Calculated properties

According to G0W0+BSE, PF3 (space group Ama2) has a binding energy of the first direct exciton of 2.869 eV, an E_opt (first bright exciton) of 7.582 eV and a 589 nm refractive index with excitonic contributions included of 1.398.
According to rSCAN, PtFe2Ti3 (space group P4/mmm, no. 123) has a heat of formation of -0.43 eV per atom.
According to r2SCAN, AlGa4BN6 (space group R3, no. 146) has a K_0 of 216 GPa.
According to r2SCAN, ScCu3AlO6 (space group R3m) has a calculated electronic band gap of 0.00 eV.
At the PET-MAD-S 1.6+D3(BJ) (machine-learned potential) level, Ar (space group Fm-3m, no. 225) (at p = 2 GPa) shows an atomic volume of 28.8 Å3/atom.
At the PBEsol level, AlBiCl6 (space group R-3, no. 148) shows an atomic volume of 24.0 Å3/atom. Measurements on AlBiCl6 (P21/c) find a volume of 29.79 Å³/atom (diffraction).
At the PET-OMAD-S (machine-learned potential) level, rocksalt CaO (ε_[110] = +1.2%, uniaxial) shows an atomic volume of 13.6 Å3/atom. Measurements on unstrained CaO (Fm-3m) find a volume of 13.92 Å³/atom (300 K, diffraction).
At the PBEsol level, PuNa3O4 (space group Fmmm, no. 69) (+1.2% equibiaxial strain in (001)) shows an atomic volume of 13.3 Å3/atom. As measured, unstrained PuNa3O4 (Fmmm) has a volume of 13.32 Å³/atom (298 K, diffraction).